DFT results

CdHgSSe (R3m) / MACE-MPA-0 (machine-learned potential) (remark: without LO-TO splitting) / highest phonon wavenumber at q = 0 (without LO–TO splitting): 238 cm-1
rocksalt NTi, uniaxially strained by +2% along [001] / MEAM (force field) (remark: without LO-TO splitting) / highest phonon wavenumber at q = 0 (without LO–TO splitting): 493 cm-1
Al4TeSeS2 (P3m1) / SevenNet-0+D3(BJ) (machine-learned potential) (remark: without LO-TO splitting) / highest phonon wavenumber at q = 0 (without LO–TO splitting): 457 cm-1
rutile SnO2 (P42/mnm), -3% biaxial strain in the (001) plane / PW91 (remark: without LO-TO splitting) / highest phonon wavenumber at q = 0 (without LO–TO splitting): 743 cm-1; vs measured: unstrained SnO2 (rutile, P42/mnm): highest zone-centre phonon = 776 cm⁻¹ (B2g Raman)
fluorite-type CoSi2 / GFN1-xTB (tight binding) (remark: without LO-TO splitting) / highest phonon wavenumber at q = 0 (without LO–TO splitting): 337 cm-1
Mo5Ta (P2/m) / PET-MAD-S 1.6 (machine-learned potential) (remark: without LO-TO splitting) / highest phonon wavenumber at q = 0 (without LO–TO splitting): 217 cm-1
antifluorite GeMg2 / PBEsol (remark: without LO-TO splitting) / highest phonon wavenumber at q = 0 (without LO–TO splitting): 254 cm-1
rocksalt HfN (Fm-3m) / AM05 (remark: without LO-TO splitting) / highest phonon wavenumber at q = 0 (without LO–TO splitting): 510 cm-1
CuPt-ordered InGaP2 (R3m), +1.5% uniaxial strain along [0001], other dimensions held / PET-OMat-S (machine-learned potential) (remark: without LO-TO splitting) / highest phonon wavenumber at q = 0 (without LO–TO splitting): 327 cm-1; vs measured: unstrained InGaP2 (alloy, F-43m): highest zone-centre phonon = 372 cm⁻¹ (infrared transmission)
alpha-quartz SiO2 (P3221), +3% biaxial strain in the (0001) plane / PBEsol+D3(BJ)-ATM (remark: without LO-TO splitting) / highest phonon wavenumber at q = 0 (without LO–TO splitting): 1135 cm-1; vs measured: unstrained SiO2 (P3221): highest zone-centre phonon = 1157 cm⁻¹ (1.5 K, infrared reflectivity fit)
K2CdSiSe4 (I-4), +1.5% uniaxial strain along [110] / PET-OMAD-S (machine-learned potential) (remark: without LO-TO splitting) / highest phonon wavenumber at q = 0 (without LO–TO splitting): 408 cm-1
CoHgPb4 (I422) / PBEsol (remark: without LO-TO splitting) / highest phonon wavenumber at q = 0 (without LO–TO splitting): 159 cm-1
FeAlO3 (R32), at 2 GPa / PBEsol (remark: without LO-TO splitting) / highest phonon wavenumber at q = 0 (without LO–TO splitting): 678 cm-1
As2S3, sheet / PET-MAD-S 1.6 (machine-learned potential) (remark: doubtful: it relaxed to a cell whose proportions differ from the given one's by over 8%; without LO-TO splitting) / highest phonon wavenumber at q = 0 (without LO–TO splitting): 391 cm-1
GaS, two-dimensional (2D) nanosheet, +2.4% in-plane biaxial strain / LDA (remark: without LO-TO splitting) / highest phonon wavenumber at q = 0 (without LO–TO splitting): 361 cm-1
O5SnW (Pmm2) / CHGNet 0.3.0 (machine-learned potential) (remark: doubtful; without LO-TO splitting) / highest phonon wavenumber at q = 0 (without LO–TO splitting): 872 cm-1